Crystal; Symmetry; Case; Theory; Remark; Volume [Å3/atom]; measured
ZnPd2Ag2Sr2Ge3; P-4m2, tetragonal; superlattice with a 1 + 1 repeat; r²SCAN; -; 21; -
CuGdSi; P6_3/mmc, hexagonal; -; GGA-PBEsol; -; 18; -
RhLaSr; Cmcm, orthorhombic; -; r²SCAN; -; 33; -
AgCuY2Sr2SeSTe4; Amm2, orthorhombic; superlattice with a 1 + 1 repeat; GGA-PBEsol; -; 26; -
RuFeV2Ta4; P4/mmm, tetragonal; superlattice with a 2 + 2 repeat; PET-OMat-S (machine-learned potential); -; 15; -
SrAg2Al; Cmcm; -; GGA-PBEsol; -; 23; -
Ti2LiNaS4; P2/m, monoclinic; superlattice with a 1 + 1 repeat; r²SCAN; -; 17; -
CuNi2; P-3m1, trigonal; -; EAM (force field); -; 11; -
SrO; P6_3/mmc, hexagonal; -; GGA-PBEsol; -; 17; SrO (Fm-3m): volume 17.19 Å³/atom (298 K, diffraction)
AlB2-type YSi2; -; -; r²SCAN+D3(BJ)+SOC; -; 19; volume 17.71 Å³/atom (diffraction)
RhLiZnGa; Pm; 1 + 1 superlattice; GGA-PBEsol; -; 14; -
MnP-type IrSi; Pnma, orthorhombic; -; GGA-PBEsol; -; 14; volume 13.99 Å³/atom (diffraction)
CdAuY; P4/mmm, tetragonal; -; r²SCAN; -; 22; -
CdZnPt4Ca4; Pmmn, orthorhombic; superlattice with a 2 + 2 repeat; HSE; -; 22; -
Cr4In; I4/m; -; r²SCAN-L; "not the ground state; doubtful"; 13; -
CrZrTaC3; Imm2; -; SevenNet-0 (machine-learned potential); -; 11; -